Simulation summary

hexagonal Y3Mn2In3 in #189
functional: r2SCAN
calculated energy band gap: 0.00 eV

ZrCuGe in P4/nmm
functional: MACE-MPA-0 (machine-learned potential)
K0: 115 GPa

monoclinic C4HAs5 in #14
functional: optPBE-vdW
mh* (harmonic average over directions): 1.145 m₀

stannite-type copper zinc tin sulfide, +2.25% strain along [110], no Poisson relaxation
functional: HSE03
calculated minimum vertical band gap: 0.998 eV

cubic platinum (Pt) in #229
functional: MACE-MPA-0 (machine-learned potential)
volume per atom: 16.1 A^3/atom
observed: Pt (Fm-3m): volume 15.09 Å³/atom (diffraction)

orthorhombic SrCu2O3 in #65, -1.5% [001] uniaxial strain
functional: LDA
density of states within about 0.2 eV of the Fermi energy: 0.307 states/eV per atom

P3Se4 in R-3m
functional: LDA
density of states within about 0.2 eV of the Fermi energy: 0.427 states/eV per atom

tetragonal Pd2NiSn in #123
functional: PET-OMat-S (machine-learned potential)
volume per atom: 15.4 A^3/atom

Mo3WTe8 in Imm2, +0.75% biaxial strain in the (010) plane
functional: rev-vdW-DF2
mh* (harmonic average over directions): 1.413 m₀
total energy per atom referenced to zero strain: 1.246 meV per atom
mean in-plane stress (negative in compression): 1.104 GPa

orthorhombic BiSbO2Se in #65, (001) plane strained biaxially by -0.75%
functional: MS1
total energy per atom referenced to zero strain: 1.331 meV per atom
mean in-plane stress (negative in compression): -1.345 GPa

TiRu2MoN4 in P-3m1, at 3 GPa
functional: r2SCAN
calculated energy band gap: 0.00 eV

hexagonal Cs2AgAuSe2 in #187
functional: PET-MAD-S 1.6 (machine-learned potential)
volume per atom: 32.2 A^3/atom

hexagonal Ti6NiBi2 in #189
functional: PBEsol
volume per atom: 17.8 A^3/atom

cubic TiNi4Cu in #216, at p = 10 GPa
functional: r2SCAN
density of states within about 0.2 eV of the Fermi energy: 0.566 states/eV per atom

9R lithium metal in #166
functional: RPA@r²SCAN
remark: doubtful: it includes the strain energy of another functional's geometry
E − E_bcc: -7.54 meV per atom

tetragonal In2GaAl2Sb5 in #119
functional: r2SCAN
S-wave velocity of the polycrystalline material: 2.340 km/s
θD from the mean sound velocity: 245.1 K

orthorhombic HfZr2N2 in #71
functional: PBEsol
density of states within about 0.2 eV of the Fermi energy: 0.465 states/eV per atom
VRH shear modulus G: 108.4 GPa
Young's modulus (Voigt–Reuss–Hill average): 275.8 GPa
polycrystalline Poisson's ratio ν (Hill average): 0.273
longitudinal acoustic velocity (polycrystalline average): 6.149 km/s
S-wave velocity of the polycrystalline material: 3.439 km/s

tetragonal V4MoIr5 in #123
functional: optB88-vdW
calculated energy band gap: 0.00 eV

orthorhombic Ba2MgAs2 in #72
functional: AM05
calculated energy band gap: 0.66 eV

triclinic C18H12Br4 in #2
functional: r²SCAN+D3(BJ)
remark: doubtful
mh* (harmonic average over directions): 0.552 m₀

trigonal IrRu4Ag in #156
functional: PBEsol
E_form: 0.12 eV atom⁻¹

monoclinic Sr2ZrPbO6 in #14
functional: r2SCAN
average distance from the Pb site to its 6 nearest neighbors: 2.175 Å

tetragonal GaAl4As2Sb3 in #119
functional: r²SCAN+D4
volume per atom: 26.5 A^3/atom

SrAuO2 in C2/m
functional: HSE06
calculated minimum vertical band gap: 3.096 eV

β-quartz silicon dioxide
functional: r2SCAN
volume per atom: 13.7 A^3/atom
observed: volume 13.23 Å³/atom (diffraction)

monoclinic C4H8N2O4 in #12, +1.2% shear deformation between [100] and [010]
functional: rVV10
remark: doubtful
effective mass of electrons: 1.82 m₀

La2Y3LuO9 in P3m1, -2.4% uniaxial strain along [0001]
functional: r2SCAN
calculated minimum vertical band gap: 4.486 eV

tetragonal CsTl2NbTe4 in #121
functional: LAK
calculated energy band gap: 1.92 eV

cubic Hf3AuN in #221, (110) plane strained biaxially by +1%
functional: PBEsol
volume per atom: 16.7 A^3/atom

rhombohedral Mg2ScPd9 in #166
functional: r2SCAN
remark: doubtful: it includes the strain energy of another functional's geometry
E_form: -0.39 eV atom⁻¹

tetragonal Li4Sr4Bi3Sb in #107, +1.5% strain along [100], no Poisson relaxation
functional: r2SCAN
remark: doubtful
effective mass of electrons: 0.53 m₀

cubic Ba4Pd in #221, with the lattice vectors of Ba4Ni
functional: WC
density of states within about 0.2 eV of the Fermi energy: 0.855 states/eV per atom